DFT results

HSE06 hybrid DFT predicts that C54 RuAl2 has a theoretical band gap of 0.59 eV. As measured, it has a band gap of 0.3 eV (polycrystal, 95% dense, Arrhenius fit of resistivity above 500 K).
DFT (PBEsol) gives IrSnTe (P21/c) a volume of 22.2 Å³/atom.
DFT (PBEsol) predicts that Ba3SrGe2Te8 (Pm) has a volume of 35.9 Å³/atom.
WC gives SrCa3Ag6Ga2 (R3m) a theoretical band gap of 0.00 eV.
DFT (PBEsol) predicts that ZrPtCu2 (Cmcm) has a lowest optical phonon at the zone centre (negative if imaginary) of 78.68 cm⁻¹.
r2SCAN meta-GGA predicts that SnSiS4 (I-4) (remark: doubtful) has a lattice thermal conductivity along the c axis at 300 K of 6.823 W/(m K).
DFT (PBEsol) predicts that MgBeZn2O4 (I-42m) has a lowest optical phonon at the zone centre (negative if imaginary) of 163.8 cm⁻¹, a mean electronic relative permittivity of 3.822, a long-wavelength refractive index (mean over directions) of 1.955 and a birefringence (extraordinary less ordinary index) of 0.003.
mTASK predicts that SrMgPCl (P3m1) (remark: doubtful) has a hole mass (harmonic mean over directions) of 0.680 m_e.
DFT (PBEsol) gives MgBeHg2S4 (I-42m) a hole mass (harmonic mean over directions) of 0.319 m_e, a shear modulus (Hill average) of 22.87 GPa, a Young's modulus (Hill average) of 61.62 GPa, an elastic constant C11 of 90.10 GPa and an elastic constant C12 of 58.13 GPa.
HSE06+D3(BJ) predicts that kawazulite (Bi2Te2Se) (uniaxial [1-100] strain of +1.5%) has a theoretical smallest direct gap of 0.315 eV, an energy relative to the unstrained cell of 1.299 meV/atom and a uniaxial stress, positive in tension of 0.921 GPa. In the lab, Bi2Te2Se (R-3m) shows a band gap of 0.3 eV (n-type).
PET-OMat-S (machine-learned potential) gives RuSi2 (I4/mcm) (at the lattice parameters of CoSi2) a lowest optical phonon at the zone centre (negative if imaginary) of -127.6 cm⁻¹.
r2SCAN meta-GGA predicts that In4BP5 (R3m) has a volume of 23.0 Å³/atom.
DFT-LDA predicts that Hg3ZnS2Se2 (Cmm2) has a volume of 24.7 Å³/atom.
MACE-MPA-0 (machine-learned potential) gives Ba3CaO4 (Cmmm) a volume of 19.9 Å³/atom.
AM05 gives MgCd2Zn2O5 (R3m) an electron effective mass of 0.11 m_e.
DFT (PBEsol) predicts that tolovkite (IrSbS) has a volume of 18.2 Å³/atom. In the lab, IrSbS (Pca21) shows a volume of 18.23 Å³/atom (diffraction).
r2SCAN+SOC predicts that HfTeH2 (R3m) has a volume of 13.8 Å³/atom.
TPSS gives AlB2-type hafnium diboride a density of states within about 0.2 eV of the Fermi level of 0.093 states/eV per atom.
PET-OMAD-S (machine-learned potential) gives MgCuP (P4/nmm) a lowest optical phonon at the zone centre (negative if imaginary) of 116.6 cm⁻¹.
HISS predicts that Ti2CuAg3 (P-6m2) has a volume of 16.2 Å³/atom.
r2SCAN meta-GGA gives BaZnGa3 (I4mm) (remark: without LO-TO splitting) a highest zone-center phonon of 177 cm-1.
MACE-MPA-0 (machine-learned potential) predicts that ZrCuAg (P4/nmm) (remark: doubtful: it relaxed to a cell whose proportions differ from the given one's by over 8%; without LO-TO splitting) has a highest zone-center phonon of 181 cm-1.
r2SCAN+SOC gives CaNiSi3 (I4mm) a density of states within about 0.2 eV of the Fermi level of 0.274 states/eV per atom.
r2SCAN+SOC gives nickel germanide (NiGe) (Pmmn) a theoretical band gap of 0.00 eV.